Computed values

Mg2TaN3 [Cmc21] / PBEsol / computed direct band gap: 3.058 eV
polar orthorhombic HfO2 [Pca21], +1% biaxial strain in the (100) plane / HSE06 / computed direct band gap: 6.311 eV [expt.: unstrained HfO2 (monoclinic, P21/c): smallest direct gap 5.61 eV (powder, 300 K, diffuse reflectance)]
In5AlP3As3 [P3m1] / LDA (remark: doubtful: the gap is so narrow that the bands may be crossed or inverted) / computed direct band gap: 0.118 eV
LuAlTa2O8 [Imm2] / HSE12 / computed direct band gap: 4.914 eV
10H-SiC [P3m1], at 4 GPa / HSE06 / computed direct band gap: 4.162 eV [expt.: SiC (cubic, F-43m) at ambient pressure: smallest direct gap 6.0 eV (300 K)]
AlB4N5 [R3m], at 15 GPa / HSE06 / computed direct band gap: 5.443 eV
Sn2ZrS3Se3 [P3m1], at 2 GPa / HSE06+D3(BJ) / computed direct band gap: 1.509 eV
Mg2SeTe [I-42d], +2.4% biaxial strain in the (001) plane, other dimensions held / HSE06 / computed direct band gap: 2.955 eV